A neutral Ge vacancy (site 1 of 5) in Ge7C (space group C2/m) (32-atom cell) was studied in PBEsol (remark: doubtful: the result may have an error that comes from the set-up or the analysis), where its mean radial shift ⟨Δr⟩ of the defect's first neighbours (negative if inward) equals 0.525 Å.

Within r2SCAN+D3(BJ), Hf2ZrSTe4Se (space group Cm) is found to have an average DOS within approximately ±0.4 eV of the Fermi level of 0.172 states/eV per atom and an alloy formation enthalpy from the Cm parent compounds Hf₂ZrSSe₅ and Hf₂ZrSTe₅ of 3.408 meV/atom.

A (101) film of Hg (about 12 Å thick, with Zn for the outermost Hg) was studied in PBE, where its WF equals 3.30 eV.

tetragonal Li₈PNH₂ (space group I4̄) was studied in LDA (VWN) (remark: doubtful: it includes the strain energy of another functional's geometry), where its alloy formation enthalpy from the I41/a parent compounds Li₄NH and Li₄PH equals 31.81 meV/atom.

Within PBE+D3(BJ), a 2D sheet of monoclinic ordered Hf₀.₇₅Zr₀.₂₅S₂ (space group C2/m) (number of layers: 1) is found to have an electron affinity (EA) of 5.21 eV.

Tellurium incorporated on the selenium sublattice (Te_Se) (next to 3 In) in rhombohedral ordered In₀.₇₅Ga₀.₂₅Se₀.₅S₀.₅ (space group R3m) (sublattice concentration 1/8) was studied in LDA, where its calculated largest spacing between adjacent energy levels near the Fermi level equals 0.385 eV and its calculated electronic gap between occupied and empty levels equals 0.385 eV.

Within PBEsol, rhombohedral ordered Ta₀.₅Nb₀.₅C (space group R3̄m) is found to have a ΔHf of -0.66 eV atom⁻¹.

Within PBEsol0, a neutral vacant carbon site (Va_C) (site 3 of 4) in rhombohedral SnSi₅C₆ (space group R3) (24-atom simulation cell) (remark: doubtful) is found to have a total spin magnetic moment of the cell of 0.500 Bohr magnetons and a maximum site-projected spin moment of 0.131 Bohr magnetons.

The (11-20) surface of Ni2AsI (space group P-6m2) (7.5 Å film) was studied in PBE, where its average nearest-neighbour interatomic distance equals 2.409 Å, its slab thickness between the outermost nuclei equals 6.334 Å and its minimum nearest-neighbour distance equals 2.299 Å.

Within PBE, the (100) surface of alpha-PbO2-type SnO2 (space group Pbcn) (9.6 Å film) is found to have an E_surf of 1.47 J/m².

Within PBE, SrPbTi2O6 (space group I4mm) is found to have an a-axis length of 5.533 Å and a cell parameter along the c axis of 8.402 Å.

orthorhombic InI (indium(I) iodide) (space group Cmcm) was studied in PBE, where its ΔHf equals -0.65 eV atom⁻¹. As measured, it has a formation enthalpy of -115.9 kJ/mol (orthorhombic, 298 K).

A (101̄0)-oriented surface of wurtzite boron phosphide (slab thickness = 13.8 Å) was studied in PBE, where its average nearest-neighbour interatomic distance equals 1.931 Å, its slab thickness between the outermost nuclei equals 12.04 Å and its minimum nearest-neighbour distance equals 1.832 Å.

cubic Si₄GeC₃ (space group P4̄3m) was studied in BLYP, where its average DOS within approximately ±0.4 eV of the Fermi level equals 0.101 states/eV per atom.

A 2D sheet of rhombohedral InS (indium monosulfide) (space group R3m) (4L) was studied in PBE+D3(BJ), where its average nearest-neighbour interatomic distance equals 2.536 Å, its thickness between the outermost atoms equals 29.22 Å and its avg. interlayer spacing equals 8.015 Å.

Within PBE, trigonal NiCuAl (space group P3m1) (remark: without LO-TO splitting) is found to have a highest Γ-point phonon frequency of 332 cm⁻¹.

Within PBE, a neutral vacant cobalt site (Va_Co) (14-fold site) in tetragonal Fe₂Co₃ (space group I4/mmm) (Fe-rich case, periodic cell with 25 atoms) is found to have a formation energy E_f of 1.46 eV.

A (112̄0)-oriented surface of rhombohedral CdSnSb₂ (space group R3m) (slab thickness = 9.4 Å) was studied in PBE, where its E_surf equals 0.32 J/m².

A sheet of SnPtS4 was studied in revPBE, where its E_vac − E_VBM equals 5.97 eV.

PbSnO2 (space group Pmm2) was studied in r2SCAN+rVV10 (remark: doubtful: it includes the strain energy of another functional's geometry), where its ΔHf equals -1.34 eV atom⁻¹.

A (110)-oriented surface of B2 VMn (slab thickness = 10.2 Å) was studied in PBE (remark: doubtful), where its WF equals 4.72 eV.

orthorhombic Cu₃Sn (space group Pmmn) was studied in PBE, where its volume equals 14.6 Å³/atom. In the lab, Cu3Sn (Pmmn) shows a volume of 14.05 Å³/atom (diffraction).

Within PBEsol, a neutral gallium-on-lanthanum antisite defect (Ga_La) in rhombohedral perovskite lanthanum gallate (30-atom simulation cell) is found to have a mean radial shift ⟨Δr⟩ of the defect's first neighbours (negative if inward) of -0.443 Å and a largest displacement magnitude among host-lattice atoms of 0.558 Å.

A (110)-oriented surface of cubic CaMgGe (space group F4̄3m) (slab thickness = 14.4 Å) was studied in PBE, where its E_surf equals 0.70 J/m².

Hf3Ge2SiN8 (space group C2/m) was studied in SevenNet-l3i5 (machine-learned potential), where its incompressibility equals 202 GPa.

A (110)-oriented surface of beta-mercury sulfide (space group F4̄3m) (slab thickness = 12.5 Å) was studied in r2SCAN+rVV10, where its E_vac − E_VBM equals 5.77 eV. Measurements on HgS (phase not stated) find an ionisation energy of 5.9 eV (photoelectric threshold).

Chlorine incorporated on the oxygen sublattice (Cl_O) (next to 1 Al and 3 Ga) in trigonal ordered AlIn₀.₅Ga₀.₅O₃ (space group P3̄m1) (doped with 16.7% chlorine) was studied in PBE (remark: doubtful: the moment doesn't fit the electron count, so bands are partly filled on this k-mesh), where its total spin magnetic moment of the cell equals 0.518 Bohr magnetons and its maximum site-projected spin moment equals 0.379 Bohr magnetons.

A (010)-oriented surface of orthorhombic Ta₂O₅ (tantalum pentoxide) (space group Cmmm) (slab thickness = 13.0 Å) was studied in PBE (remark: doubtful: it includes the strain energy of another functional's geometry), where its E_surf equals 0.59 J/m².

A (101̄0)-oriented surface of wurtzite beryllium oxide (slab thickness = 9.3 Å) was studied in revTPSS, where its calculated Eg (direct) equals 5.958 eV. Measurements on bulk BeO (P63mc) find a band gap of 10.5 eV (300 K, average over anisotropy).

Within MACE-MPA-0 (machine-learned potential), trigonal Ir₃CuCo₂Al₆ (space group P3̄m1) is found to have a ΔHf of -0.72 eV atom⁻¹.

Within LDA, a (112̄0)-oriented surface of hexagonal ordered Zr₀.₅Ti₀.₅N (space group P6̄m2) (slab thickness = 4.6 Å) is found to have an average DOS within approximately ±0.2 eV of the Fermi level of 0.682 states/eV per atom.

A neutral vacant lutetium site (Va_Lu) (site 2 of 2) in monoclinic ordered LuTa₀.₅Nb₀.₅O₄ (space group P2) (24-atom simulation cell) was studied in PBEsol (remark: doubtful: the moment doesn't fit the electron count, so bands are partly filled on this k-mesh), where its calculated largest spacing between adjacent energy levels near the Fermi level equals 3.700 eV and its calculated electronic gap between occupied and empty levels equals 0.000 eV.